Benchmark for CH7ClCuN2O6 (Pnma)

Volume. Calculations give 9.52 Å³/atom with r2SCAN+rVV10 and 9.53 Å³/atom with r2SCAN+U+rVV10. Experiment gives 10.00 Å³/atom (150 K, diffraction).